- ordered HfS$_{1.75}$Se$_{0.25}$ (space group P3m1): MACE-MPA-0+D3(BJ) (machine-learned potential) c$_{44}$ 8.87 GPa, Poisson's ratio (Hill) 0.251
- ordered Ba$_{0.5}$Sr$_{0.5}$PbO$_{3}$ (space group P4/mmm): MACE-MPA-0 (machine-learned potential) c$_{44}$ 38.41 GPa, Poisson's ratio (Hill) 0.287, longitudinal sound velocity v$_{l}$ (polycrystalline) 4.810 km s⁻¹, aggregate shear-wave velocity V$_{S}$ 2.627 km s⁻¹, θ$_{D}$ from the mean sound velocity 345.5 K
- Ca2NCl (space group P-3m1): SevenNet-0+D3(BJ) (machine-learned potential) c$_{44}$ 16.57 GPa
- HfTi4N5 (space group R-3m): SevenNet-l3i5 (machine-learned potential) c$_{44}$ 153.0 GPa, Poisson's ratio (Hill) 0.290, longitudinal sound velocity v$_{l}$ (polycrystalline) 7.923 km s⁻¹, aggregate shear-wave velocity V$_{S}$ 4.305 km s⁻¹, θ$_{D}$ from the mean sound velocity 663.0 K
- 2H-CuInO$_{2}$ (space group P6$_{3}$/mmc): SevenNet-0 (machine-learned potential) c$_{44}$ 12.10 GPa, Poisson's ratio (Hill) 0.397, longitudinal sound velocity v$_{l}$ (polycrystalline) 5.179 km s⁻¹, aggregate shear-wave velocity V$_{S}$ 2.141 km s⁻¹, θ$_{D}$ from the mean sound velocity 297.8 K
- SrLi$_{3}$AuSb$_{2}$ (space group R3m): MACE-MPA-0 (machine-learned potential) c$_{44}$ 8.23 GPa, Poisson's ratio (Hill) 0.311, longitudinal sound velocity v$_{l}$ (polycrystalline) 3.402 km s⁻¹, aggregate shear-wave velocity V$_{S}$ 1.781 km s⁻¹, θ$_{D}$ from the mean sound velocity 210.4 K
- HfZrTiN3 (space group P3m1): PET-MAD-S 1.6 (machine-learned potential) c$_{44}$ 177.2 GPa, Poisson's ratio (Hill) 0.238, longitudinal sound velocity v$_{l}$ (polycrystalline) 6.761 km s⁻¹, aggregate shear-wave velocity V$_{S}$ 3.964 km s⁻¹, θ$_{D}$ from the mean sound velocity 585.9 K
- GaB$_{2}$AsSb$_{2}$ (space group P3m1): PET-OMat-S (machine-learned potential) c$_{44}$ 34.93 GPa, Poisson's ratio (Hill) 0.298, Vickers hardness H$_{V}$ from an empirical formula 5.238 GPa, longitudinal sound velocity v$_{l}$ (polycrystalline) 4.609 km s⁻¹, aggregate shear-wave velocity V$_{S}$ 2.471 km s⁻¹, θ$_{D}$ from the mean sound velocity 302.9 K
- ordered LaGa$_{0.5}$Al$_{0.5}$O$_{3}$ (space group P4/mmm): PET-OMat-S (machine-learned potential) c$_{44}$ 119.0 GPa, Poisson's ratio (Hill) 0.250, longitudinal sound velocity v$_{l}$ (polycrystalline) 6.974 km s⁻¹, aggregate shear-wave velocity V$_{S}$ 4.026 km s⁻¹, θ$_{D}$ from the mean sound velocity 589.0 K
- Li$_{4}$AuInPb$_{2}$ (space group R$\bar{3}$m): PET-OMat-S (machine-learned potential) c$_{44}$ 12.26 GPa
- B2 AgMg (space group Pm$\bar{3}$m), lattice parameters set to AgCd values: DFT (PBEsol) c$_{44}$ 55.98 GPa; vs experimental value: AgMg (Pm-3m): C44 47.5 GPa (at 300 K, by ultrasonic pulse-echo, on a single crystal)
- MgCdNF (space group P3m1): SevenNet-0 (machine-learned potential) c$_{44}$ 17.39 GPa, Poisson's ratio (Hill) 0.366, longitudinal sound velocity v$_{l}$ (polycrystalline) 4.568 km s⁻¹, aggregate shear-wave velocity V$_{S}$ 2.101 km s⁻¹, θ$_{D}$ from the mean sound velocity 280.7 K
- Sn$_{2}$PbSi (space group P3m1): PET-OMAD-S (machine-learned potential) c$_{44}$ 13.60 GPa
- NaLaAsI (space group P4/mmm): PET-OMat-S (machine-learned potential) c$_{44}$ 12.75 GPa, Poisson's ratio (Hill) 0.266, longitudinal sound velocity v$_{l}$ (polycrystalline) 3.740 km s⁻¹, aggregate shear-wave velocity V$_{S}$ 2.111 km s⁻¹, θ$_{D}$ from the mean sound velocity 220.9 K
- In$_{2}$AlAs$_{3}$ (space group I$\bar{4}$m2): MACE-MPA-0 (machine-learned potential) c$_{44}$ 35.94 GPa, Poisson's ratio (Hill) 0.320, Vickers hardness H$_{V}$ from an empirical formula 3.619 GPa, longitudinal sound velocity v$_{l}$ (polycrystalline) 4.317 km s⁻¹, aggregate shear-wave velocity V$_{S}$ 2.220 km s⁻¹, θ$_{D}$ from the mean sound velocity 245.5 K
- face-centered cubic Pd: DFT (PBE) c$_{44}$ 75.13 GPa; vs experimental value: C44 71.7 GPa (fcc, 298 K)